According to DFT (r2SCAN), MnFe2Co (space group I4/mmm, No. 139) has a largest atomic moment of 3.55 μB, a magnetisation of 0.69 T, a size of the spin polarisation at Fermi level of 34 % and a lead of parallel spins over the best other order of -36 meV per magnetic atom.
According to r2SCAN+U, NH4Cu(HSeO3)2Cl (space group Pnma, No. 62) has a largest atomic moment of 0.72 μB, a magnetisation of 0.00 T and a lead of parallel spins over the best other order of -8 meV per magnetic atom.
According to r2SCAN+U, Nd3FeO6 (space group Cmc2_1, No. 36) (remark: 4f moments left out) has a largest atomic moment of 3.74 μB, a magnetisation of 0.39 T and a lead of parallel spins over the best other order of 1 meV per magnetic atom.
According to r2SCAN+U, AgCrO4 (space group P-1) has a largest atomic moment of 0.37 μB, a magnetisation of 0.00 T and a lead of parallel spins over the best other order of -31 meV per magnetic atom.
According to DFT (r2SCAN), FeCo3Ge (space group P2_13, No. 198) has a largest atomic moment of 2.62 μB, a magnetisation of 1.53 T, a size of the spin polarisation at Fermi level of 61 % and a lead of parallel spins over the best other order of 146 meV per magnetic atom.
At the DFT (r2SCAN) level, T′-phase samarium cuprate (remark: 4f moments left out) shows a largest atomic moment of 0.48 μB, a magnetisation of 0.00 T and a lead of parallel spins over the best other order of -46 meV per magnetic atom. As measured, it has an ordered moment of 0.37 μB (for Sm, roughly, by neutron diffraction).
At the r2SCAN+U level, CaV2O4 (space group P2_1/c, No. 14) shows a largest atomic moment of 1.50 μB, a magnetisation of 0.00 T and a lead of parallel spins over the best other order of -25 meV per magnetic atom. When CaV2O4 (P21/c) is measured, the ordered moment is 1.06 μB (antiferromagnetic low-temperature phase, for V, neutron powder diffraction).
At the DFT (r2SCAN) level, Ti2ON (space group P4/mmm) (remark: the magnetic order is undecided) shows a largest atomic moment of 0.33 μB, a magnetisation of 0.00 T, a size of the spin polarisation at Fermi level of 0.00 % and a lead of parallel spins over the best other order of -2 meV per magnetic atom.
At the r2SCAN+U level, Mg3MnO4 (space group Cmmm, No. 65) shows a largest atomic moment of 4.22 μB, a magnetisation of 0.00 T and a lead of parallel spins over the best other order of -27 meV per magnetic atom.
At the DFT (r2SCAN) level, GdAgTe2 (space group P-421m) shows a largest atomic moment of 7.02 μB, a magnetisation of 0.00 T and a lead of parallel spins over the best other order of -1 meV per magnetic atom.
At the DFT (r2SCAN) level, BaMnPF (space group P4/nmm, No. 129) shows a largest atomic moment of 3.85 μB, a magnetisation of 0.00 T and a lead of parallel spins over the best other order of -499 meV per magnetic atom.
At the r2SCAN+U level, CaCu2Sc2O6 (space group C2/m, No. 12) shows a largest atomic moment of 0.59 μB, a magnetisation of 0.00 T and a lead of parallel spins over the best other order of -188 meV per magnetic atom.
At the DFT (r2SCAN) level, YMn2O5 (space group Pbam) shows a largest atomic moment of 3.15 μB, a magnetisation of 0.00 T and a lead of parallel spins over the best other order of -31 meV per magnetic atom. Experiment gives YMn2O5 (phase not stated) an ordered moment of 2.78 μB (for Mn, 4.2 K, Mn4+ site, helical order, neutron diffraction).
At the DFT (r2SCAN) level, V2Si2O7 (space group P-1) shows a largest atomic moment of 1.53 μB, a magnetisation of 0.00 T and a lead of parallel spins over the best other order of -5 meV per magnetic atom.
According to r2SCAN+U, Li2CuW2O8 (space group P-1) has a largest atomic moment of 0.69 μB, a magnetisation of 0.00 T and a lead of parallel spins over the best other order of -2 meV per magnetic atom. Experimentally, it has an ordered moment of 0.65 μB (for Cu, at 1.5 K, by neutron diffraction, on a polycrystal).
According to DFT (r2SCAN), WAl4 (space group Cmmm) (remark: the magnetic order is undecided) has a largest atomic moment of 0.41 μB, a magnetisation of 0.10 T, a size of the spin polarisation at Fermi level of 14 % and a lead of parallel spins over the best other order of 1 meV per magnetic atom.
At the DFT (r2SCAN) level, Ba5Rh6O18 (space group Im-3) (remark: the magnetic order is undecided) shows a largest atomic moment of 0.61 μB, a magnetisation of 0.00 T, a size of the spin polarisation at Fermi level of 0.00 % and a lead of parallel spins over the best other order of -2 meV per magnetic atom.
At the r2SCAN+rVV10 level, Li3Ba4H10 (space group I4/mmm, No. 139) (remark: the magnetic order is undecided) shows a largest atomic moment of 0.09 μB, a magnetisation of 0.05 T and a size of the spin polarisation at Fermi level of 100 %.
According to DFT (r2SCAN), DyFe2B2 (space group Fddd, No. 70) (remark: 4f moments left out) has a largest atomic moment of 1.63 μB, a magnetisation of 0.00 T, a size of the spin polarisation at Fermi level of 0.00 % and a lead of parallel spins over the best other order of -99 meV per magnetic atom.
According to DFT (r2SCAN), TiVFe6 (space group P4/mmm, No. 123) has a largest atomic moment of 2.71 μB, a magnetisation of 1.27 T and a size of the spin polarisation at Fermi level of 18 %.
At the DFT (r2SCAN) level, Co5Ir (space group C2/m, No. 12) shows a largest atomic moment of 2.05 μB, a magnetisation of 1.75 T, a size of the spin polarisation at Fermi level of 62 % and a lead of parallel spins over the best other order of 199 meV per magnetic atom.
According to DFT (r2SCAN), AuCu3-type PuPt3 has a largest atomic moment of 4.34 μB, a magnetisation of 0.72 T and a lead of parallel spins over the best other order of 141 meV per magnetic atom.
According to r2SCAN+rVV10, KGdThTe6 (space group Amm2) has a largest atomic moment of 7.06 μB, a magnetisation of 0.00 T and a lead of parallel spins over the best other order of -1 meV per magnetic atom.
At the r2SCANh level, LiNi2O4 (space group Imma) (remark: the magnetic order is undecided) shows a largest atomic moment of 0.87 μB, a magnetisation of 0.18 T and a lead of parallel spins over the best other order of 0.0 meV per magnetic atom.
According to DFT (r2SCAN), TiNb2O6 (space group P321, No. 150) has a largest atomic moment of 0.57 μB, a magnetisation of 0.23 T and a lead of parallel spins over the best other order of 38 meV per magnetic atom.
According to DFT (r2SCAN), ZnMn2O4 (space group I41/amd) has a largest atomic moment of 3.23 μB, a magnetisation of 0.00 T and a lead of parallel spins over the best other order of -68 meV per magnetic atom.
At the DFT (r2SCAN) level, ScCrTeO6 (space group P321) (remark: the magnetic order is undecided) shows a largest atomic moment of 2.43 μB, a magnetisation of 0.12 T and a lead of parallel spins over the best other order of -6 meV per magnetic atom.
According to r2SCAN+U, MnSO4 (manganese sulfate) (space group Cmcm, No. 63) has a largest atomic moment of 4.25 μB, a magnetisation of 0.00 T and a lead of parallel spins over the best other order of -5 meV per magnetic atom. Experimentally, it has an ordered moment of 4.8 μB (orthorhombic, for Mn, 4.2 K).
According to DFT (r2SCAN), CaMnO2Cl (space group C2/m, No. 12) has a largest atomic moment of 3.14 μB, a magnetisation of 0.00 T and a lead of parallel spins over the best other order of -83 meV per magnetic atom.
According to DFT (r2SCAN), half-Heusler VCoSb has a largest atomic moment of 1.56 μB, a magnetisation of 0.24 T and a size of the spin polarisation at Fermi level of 100 %. In experiments on it, the saturation moment per atom is 0.06 μB (C1_b half-Heusler).
According to DFT (r2SCAN), TbFe2Al10 (space group Cmcm, No. 63) (remark: 4f moments left out) has a largest atomic moment of 0.86 μB, a magnetisation of 0.00 T, a size of the spin polarisation at Fermi level of 0.00 % and a lead of parallel spins over the best other order of -6 meV per magnetic atom.
At the DFT (r2SCAN) level, Rb3PdO2 (space group Pnnm, No. 58) shows a largest atomic moment of 0.46 μB, a magnetisation of 0.00 T and a lead of parallel spins over the best other order of -1 meV per magnetic atom.